First-principles data

According to DFT (PBEsol), W4BC (#13) (ε_biax = +0.75% in the (100) plane) has a mean atomic volume of 13 Å3/atom.
According to DFT (LDA), AgNi2AlTe4 (I-42m) has a mean atomic volume of 25 Å3/atom.
According to DFT (r2SCAN), Cu2SiSe3 (#9) (ε_biax = +0.75% in the (010) plane) has a mean atomic volume of 21 Å3/atom.
According to DFT (PBEsol), GaTi2C MAX phase (ε_biax = -3% in the (11-20) plane) has a mean atomic volume of 13 Å3/atom.
According to SCAN+rVV10, Al3Ti2Hf2 (#191) (-1.5% uniaxial strain parallel to [1-100]) has a mean atomic volume of 17 Å3/atom.
According to EAM (force field), Al4Ti5 (#193) has a mean atomic volume of 18 Å3/atom.
According to DFT (r2SCAN), TiGeSi2O8 (#6) has a mean atomic volume of 9 Å3/atom.
According to MACE-MPA-0 (machine-learned potential), NiPdCo (#44) (ε_biax = +0.8% in the (001) plane) has a mean atomic volume of 13 Å3/atom.
In the lab, unstrained C6HF5O (Cc) shows a volume of 12.02 Å³/atom (292 K, diffraction). According to DFT (LDA), C6HF5O (#9) (-2% uniaxial strain parallel to [100]) has a mean atomic volume of 10 Å3/atom.
According to DFT (r2SCAN), NbTaMo2As6 (#8) has a mean atomic volume of 18 Å3/atom.
At the DFT (PBEsol) level, Au3Pd4Cr (#139) (non-spin-polarized) shows a mean atomic volume of 15 Å3/atom.
At the r²SCAN+rVV10 level, SnPbSeTe (#156) shows a mean atomic volume of 37 Å3/atom.
At the DFT (r2SCAN) level, Sn4Au5AgSb4 (#2) (at 2 GPa) shows a mean atomic volume of 24 Å3/atom.
At the PBEsol+D3(BJ) level, NaCsGeF6 (#149) shows a mean atomic volume of 18 Å3/atom.
According to DFT (r2SCAN), PdZr2Si2 (#71) (at 4.5 GPa) has a mean atomic volume of 17 Å3/atom.
At the MACE-MPA-0 (machine-learned potential) level, Ru2NiCuAl2 (P4mm) (+0.5% uniaxial strain along [100]) shows a mean atomic volume of 13 Å3/atom.
According to DFT (r2SCAN), Ga2SeTe2 (Imm2) (+0.75% uniaxial strain along [100]) has a mean atomic volume of 30 Å3/atom.
At the TM level, Sr2WTiO6 (C2/m) shows a mean atomic volume of 12 Å3/atom.
According to SevenNet-0 (machine-learned potential), LaAsS4 (I41/a) has a mean atomic volume of 24 Å3/atom.
In the lab, HfO2 (P21/c) shows a volume of 11.53 Å³/atom (diffraction). At the DFT (r2SCAN) level, t-HfO2 shows a mean atomic volume of 11 Å3/atom.
Experimentally, GeBi2Te4 (R-3m) has a volume of 29.61 Å³/atom (diffraction). At the r²SCAN+rVV10 level, GeBi2Te4 (#166) shows a mean atomic volume of 33 Å3/atom.
At the DFT (r2SCAN) level, NiIr (#221) shows a mean atomic volume of 12 Å3/atom.
At the DFT (r2SCAN) level, GeSiO4 (#216) shows a mean atomic volume of 19 Å3/atom.
As measured, HgBr2 (Cmc21) at ambient pressure has a volume of 32.73 Å³/atom (diffraction). According to rev-vdW-DF2, HgBr2 (#36) (at 3 GPa) has a mean atomic volume of 27 Å3/atom.